1. TiMoSi4 (F222): r2SCAN density of states N(E) averaged over approximately EF ± 0.2 eV 0.314 states/eV per atom
2. Al2PAs (P-4m2), +4.5% shear strain between [100] and [001]: GLLB-SC computed Eg (direct) 2.264 eV
3. nickel disilicide (Fm-3m), uniaxial [110] strain of -2.25%: PBEsol atomic volume 13.0 Å^3/atom; vs experimental value: unstrained NiSi2 (Fm-3m): volume = 13.17 Å³/atom (diffraction)
4. Ta3Ru2Rh2Co5 (Pmm2), -3% biaxial strain in the (001) plane: PBE lattice parameter a 3.651 angstrom, lattice constant b 3.657 angstrom, lattice parameter c 11.61 angstrom, D_calc 13.34 g/cm³, nearest-neighbor distance averaged over all atoms 2.584 angstrom, shortest bond length from Rh to its first coordination sphere 2.584 angstrom
5. YTaO4 (Imm2): r2SCAN energy per atom referenced to the Pmn21 atomic arrangement -0.001 meV per atom
6. Heusler Co2MnGa (Fm-3m), at 12 GPa: PBE total magnetic moment per atom 1.02 μ_B/atom; vs experimental value: Co2MnGa (Fm-3m) at ambient pressure: saturation moment per atom = 1.02 μB
7. AuAl2Bi2 (C2/c), -0.5% uniaxial strain along [001]: PBEsol atomic volume 23.4 Å^3/atom
8. SnReS4 (Imma): PBE density of states N(E) averaged over approximately EF ± 0.4 eV 0.577 states/eV per atom, electron spin polarization in an energy window around EF 1.90 %, max. atomic spin moment ms 0.189 μ_B
9. TaNbCo6 (P-6m2): PBEsol lattice parameter a 5.098 angstrom, lattice parameter c 4.093 angstrom, D_calc 11.31 g/cm³, nearest-neighbor distance averaged over all atoms 2.448 angstrom
10. NaLi2F3 (P2/m): PW91 computed bandgap 7.63 eV
11. Zn5Ge (R32), (0001) biaxial strain, ε = +2.25%: PBE density of states N(E) averaged over approximately EF ± 0.2 eV 0.306 states/eV per atom, avg. in-plane stress (+ = tension) 1.541 GPa
12. ScSbSe2Te, isolated sheet, biaxial strain ε∥ = +1%: TPSS E_strain 1.184 meV per atom, mean in-plane 2D stress (positive = tensile) 0.837 N/m